First-principles data

When C3Si5 (P3m1) is calculated with PET-MAD-S 1.6 (machine-learned potential), the atomic volume is 12.3 A^3/atom. When Sb4Se2STe3 (Cm) (+3% biaxial strain in the (010) plane) is calculated with PET-MAD-S 1.6 (machine-learned potential) (remark: doubtful: it relaxed to a cell whose proportions differ from the given one's by over 8%), the atomic volume is 32.7 A^3/atom. We ran r2SCAN meta-GGA on SrAl2HfO6 (R32) and found that its atomic volume is 10.2 A^3/atom. We ran DFT (PBEsol) on mercuric phosphide (Hg3P2) (Ia-3) and found that its atomic volume is 23.8 A^3/atom. When InBa2NbO6 (P4/mmm) is calculated with MACE-MPA-0 (machine-learned potential), the atomic volume is 15.0 A^3/atom. When KLiTa2O6 (C2) (-1% biaxial strain in the (010) plane) is calculated with DFT (PBEsol), the atomic volume is 13.6 A^3/atom. When H2MgNi (P4/mmm) (+2% (001) biaxial strain) is calculated with DFT (PBE), the atomic volume is 9.0 A^3/atom. We ran PET-OMAD-S (machine-learned potential) on ordered In0.5Ga0.5Se0.25Te0.75 (Fmm2) (+2.4% (001) biaxial strain) and found that its atomic volume is 28.4 A^3/atom. We ran DFT (PBE) on CoNi3Si4 (Pm) (at 4 GPa) and found that its atomic volume is 11.8 A^3/atom. We ran rev-vdW-DF2 on ordered GeS0.75Se0.25Te (P3m1) and found that its atomic volume is 24.2 A^3/atom. When CdClCsI2 (Pmmm) (-0.5% (010) biaxial strain) is calculated with PET-MAD-S 1.6 (machine-learned potential), the atomic volume is 37.1 A^3/atom. As measured, unstrained MoSi2 (I4/mmm) has a volume of 13.42 Å³/atom (diffraction). We ran DFT (PBE) on α-moly disilicide (uniaxially strained by +2.4% along [001]) and found that its atomic volume is 13.8 A^3/atom. We ran PET-OMAD-S (machine-learned potential) on ordered Ge0.75Sn0.25 (P2_1/m) (+1.6% (001) biaxial strain) and found that its atomic volume is 26.2 A^3/atom. When Co2Fe4NiPt (Amm2) (uniaxially strained by -3.6% along [100]) is calculated with DFT (PBEsol), the atomic volume is 11.4 A^3/atom. As measured, NiSiTi (Pnma) has a volume of 13.19 Å³/atom (diffraction). We ran WC on orthorhombic NiSiTi (Pnma) and found that its atomic volume is 12.9 A^3/atom. When PdAu (R-3m) is calculated with PET-MAD-S 1.6 (machine-learned potential), the atomic volume is 16.3 A^3/atom. When N3TaW2 (P-6m2) is calculated with DFT-LDA, the atomic volume is 10.1 A^3/atom. We ran PET-MAD-S 1.6 (machine-learned potential) on Cs4ZnCl6 (Im-3m) (at 3 GPa) and found that its atomic volume is 35.5 A^3/atom. We ran DFT (PBEsol) on PtCu5 (Cmmm) (-1% uniaxial strain along [001]) and found that its atomic volume is 12.1 A^3/atom. We ran optB88-vdW on half-Heusler titanium cobalt antimonide (uniaxially strained by -2.4% along [110]) and found that its atomic volume is 16.8 A^3/atom. When CoPd2PtSi4 (Pm) (uniaxially strained by -0.75% along [001]) is calculated with MACE-MPA-0 (machine-learned potential), the atomic volume is 14.1 A^3/atom. When La2SnN2S2 (P-6m2) is calculated with DFT (PBE), the atomic volume is 20.9 A^3/atom. When WMoSe2Te2 (P3m1) (+1.6% uniaxial strain along [1-100]) is calculated with rev-vdW-DF2, the atomic volume is 23.1 A^3/atom. We ran PET-OMat-S+D3(BJ) (machine-learned potential) on CaCdZn2O4 (Amm2) and found that its atomic volume is 15.1 A^3/atom. Experiment gives Cu (Fm-3m) a volume of 11.50 Å³/atom (diffraction). When face-centered cubic copper is calculated with r2SCAN+rVV10, the atomic volume is 11.3 A^3/atom. As measured, unstrained KHF2 (I4/mcm) has a volume of 13.68 Å³/atom (diffraction). When potassium acid fluoride (KHF2) (I4/mcm) (+2.4% (110) biaxial strain) is calculated with PET-OMAD-S (machine-learned potential), the atomic volume is 13.9 A^3/atom. We ran SevenNet-0 (machine-learned potential) on aluminum orthoniobate (AlNbO4) (P-4m2) and found that its atomic volume is 10.1 A^3/atom. When ordered In0.5Ga0.25Al0.25N (Cm) (uniaxially strained by +1.5% along [100]) is calculated with GFN1-xTB (tight binding), the atomic volume is 15.0 A^3/atom. When ordered Sn0.5Ge0.5Se (R-3m) is calculated with r2SCAN meta-GGA, the atomic volume is 24.7 A^3/atom. We ran DFT (PBE) on ordered NiGe0.25Si0.75 (Pm) and found that its atomic volume is 12.6 A^3/atom. We ran DFT (PBEsol) on BiInNi2 (P4mm) (under an applied pressure of 16 GPa) and found that its atomic volume is 15.4 A^3/atom. We ran r2SCAN meta-GGA on Li7Mn4IrO12 (C2) and found that its atomic volume is 8.7 A^3/atom.